Simulation summary

At the optB88-vdW level, orthorhombic perovskite ScAlO3 shows a single-crystal elastic constant C33 of 389 GPa, a single-crystal elastic constant C44 of 118 GPa and a single-crystal elastic constant C66 of 155 GPa.
At the r2SCANh level, scheelite-type ZrGeO4 shows a single-crystal elastic constant C33 of 332 GPa, a single-crystal elastic constant C44 of 83.4 GPa and a single-crystal elastic constant C66 of 113 GPa.
According to GGA-PBEsol, GdAl2 in Fd-3m has a single-crystal elastic constant C33 of 173 GPa, a single-crystal elastic constant C44 of 62.4 GPa and a single-crystal elastic constant C66 of 62.4 GPa. In experiments on it, the C44 is 64.61 GPa (4 K, measured elastic constants).
According to revPBE+D3, cubic ScF3 has a single-crystal elastic constant C33 of 230 GPa, a single-crystal elastic constant C44 of 18.0 GPa and a single-crystal elastic constant C66 of 18.0 GPa.
At the RPBE level, alpha-Li2IrO3 shows a single-crystal elastic constant C33 of 174 GPa, a single-crystal elastic constant C44 of 41.7 GPa and a single-crystal elastic constant C66 of 61.5 GPa.
According to PBE0, alpha-NbO2 in I41/a has a single-crystal elastic constant C33 of 411 GPa, a single-crystal elastic constant C44 of 95.7 GPa and a single-crystal elastic constant C66 of 61.7 GPa. Experiment gives it a C33 of 388 GPa (295 K, ultrasonic velocities), a C44 of 94 GPa (295 K, ultrasonic velocities) and a C66 of 57 GPa (low-temperature phase (distorted rutile), single crystal, low temperature).
At the revPBE+D3 level, zinc-blende AlAs in F-43m shows a single-crystal elastic constant C33 of 111 GPa, a single-crystal elastic constant C44 of 54.0 GPa and a single-crystal elastic constant C66 of 54.0 GPa. Experiment gives it a C44 of 59.9 GPa (zinc blende, 77 K).
At the r2SCANh level, beta-Mo2N shows a single-crystal elastic constant C33 of 428 GPa, a single-crystal elastic constant C44 of 49.9 GPa and a single-crystal elastic constant C66 of 170 GPa.
According to revTPSS, B6 Ca1 in Pm-3m has a single-crystal elastic constant C33 of 441 GPa, a single-crystal elastic constant C44 of 40.8 GPa and a single-crystal elastic constant C66 of 40.8 GPa.
According to BEEF-vdW, Ag1 Au1 Te4 in P2/c has a single-crystal elastic constant C33 of 64.4 GPa, a single-crystal elastic constant C44 of 12.2 GPa and a single-crystal elastic constant C66 of 19.9 GPa.
At the r2SCAN+D4 level, marcasite-type FeSe2 in Pnnm shows a single-crystal elastic constant C33 of 251 GPa, a single-crystal elastic constant C44 of 80.3 GPa and a single-crystal elastic constant C66 of 121 GPa.
At the vdW-DF3-opt2 level, mullite-type BiMn2O5 shows a single-crystal elastic constant C33 of 279 GPa, a single-crystal elastic constant C44 of 81.4 GPa and a single-crystal elastic constant C66 of 69.2 GPa.
At the SCAN level, cubic SrTiO3 shows a single-crystal elastic constant C33 of 360 GPa, a single-crystal elastic constant C44 of 124 GPa and a single-crystal elastic constant C66 of 124 GPa. In the lab, SrTiO3 (Pm-3m) shows a C44 of 123 GPa (cubic, single crystal).
At the GGA-PBEsol level, BaFeSi4O10 in P4/ncc shows a single-crystal elastic constant C33 of 93.1 GPa, a single-crystal elastic constant C44 of 18.1 GPa and a single-crystal elastic constant C66 of 42.2 GPa.
At the revPBE+D3 level, C1 Cr2 Ga1 in P63/mmc shows a single-crystal elastic constant C33 of 361 GPa, a single-crystal elastic constant C44 of 152 GPa and a single-crystal elastic constant C66 of 136 GPa.
According to r2SCANh, Ta4AlC3 MAX phase has a single-crystal elastic constant C33 of 462 GPa, a single-crystal elastic constant C44 of 145 GPa and a single-crystal elastic constant C66 of 177 GPa.
According to OFR2, Ag1 Ge1 Yb1 in P-62m has a single-crystal elastic constant C33 of 115 GPa, a single-crystal elastic constant C44 of 54.4 GPa and a single-crystal elastic constant C66 of 33.5 GPa. In the lab, Ag1 Ge1 Yb1 (P-62m) shows a C33 of 39.7 GPa (hexagonal, single crystal, 4.2 K, zero field, ultrasonic phase comparison), a C44 of 34.4 GPa (ZrNiAl type, single crystal, 4.2 K, ultrasonic phase comparison) and a C66 of 25 GPa (single crystal, 4.2 K, zero magnetic field, ultrasonic phase comparison).
According to r2SCANh, aragonite-type SrCO3 has a single-crystal elastic constant C33 of 111 GPa, a single-crystal elastic constant C44 of 39.4 GPa and a single-crystal elastic constant C66 of 28.6 GPa.
According to RPBE, PbBi2S4 in Pnma (remark: it relaxed far from the starting structure) has a single-crystal elastic constant C33 of 55.7 GPa, a single-crystal elastic constant C44 of 18.9 GPa and a single-crystal elastic constant C66 of 2.7 GPa.
According to r2SCAN+D4, L12 ScAl3 has a single-crystal elastic constant C33 of 202 GPa, a single-crystal elastic constant C44 of 84.3 GPa and a single-crystal elastic constant C66 of 84.3 GPa.
According to HSE06, Ti2SnC MAX phase has a single-crystal elastic constant C33 of 287 GPa, a single-crystal elastic constant C44 of 103 GPa and a single-crystal elastic constant C66 of 98.9 GPa.
At the vdW-DF3-opt2 level, spinel Sn3N4 shows a single-crystal elastic constant C33 of 252 GPa, a single-crystal elastic constant C44 of 127 GPa and a single-crystal elastic constant C66 of 127 GPa.
At the optB86b-vdW level, hcp Gd in P63/mmc shows a single-crystal elastic constant C33 of 74.3 GPa, a single-crystal elastic constant C44 of 20.2 GPa and a single-crystal elastic constant C66 of 23.6 GPa. When it is measured, the C33 is 71.2 GPa (hexagonal, single crystal, 298 K) and the C44 is 20.8 GPa (hexagonal, single crystal, 298 K).
At the SCAN level, otavite (CdCO3) in R-3c shows a single-crystal elastic constant C33 of 108 GPa, a single-crystal elastic constant C44 of 35.6 GPa and a single-crystal elastic constant C66 of 46.9 GPa.
According to revTPSS, Ti2GeC MAX phase in P63/mmc has a single-crystal elastic constant C33 of 314 GPa, a single-crystal elastic constant C44 of 134 GPa and a single-crystal elastic constant C66 of 113 GPa.
At the r2SCAN0 level, sillenite Bi12SiO20 shows a single-crystal elastic constant C33 of 137 GPa, a single-crystal elastic constant C44 of 19.6 GPa and a single-crystal elastic constant C66 of 19.6 GPa. Measurements on it find a C44 of 24.7 GPa (cubic, single crystal, 298 K).
According to BEEF-vdW, antifluorite Be2C has a single-crystal elastic constant C33 of 585 GPa, a single-crystal elastic constant C44 of 214 GPa and a single-crystal elastic constant C66 of 214 GPa.
At the vdW-DF3-opt2 level, rock-salt CaSe shows a single-crystal elastic constant C33 of 121 GPa, a single-crystal elastic constant C44 of 27.8 GPa and a single-crystal elastic constant C66 of 27.8 GPa.
At the HSEsol level, α-B6O shows a single-crystal elastic constant C33 of 492 GPa, a single-crystal elastic constant C44 of 190 GPa and a single-crystal elastic constant C66 of 248 GPa.
At the BEEF-vdW level, B6 Ba1 in Pm-3m shows a single-crystal elastic constant C33 of 382 GPa, a single-crystal elastic constant C44 of 106 GPa and a single-crystal elastic constant C66 of 106 GPa.
At the BLYP level, Os in P63/mmc shows a single-crystal elastic constant C33 of 703 GPa, a single-crystal elastic constant C44 of 215 GPa and a single-crystal elastic constant C66 of 215 GPa. Measurements on Os (P63/mmc) find a C33 of 819.9 GPa (single crystal, 300 K), a C44 of 259.2 GPa (single crystal, 300 K) and a C66 of 268 GPa (single crystal).
According to PBE+D3, B2 RuAl in Pm-3m has a single-crystal elastic constant C33 of 343 GPa, a single-crystal elastic constant C44 of 138 GPa and a single-crystal elastic constant C66 of 138 GPa.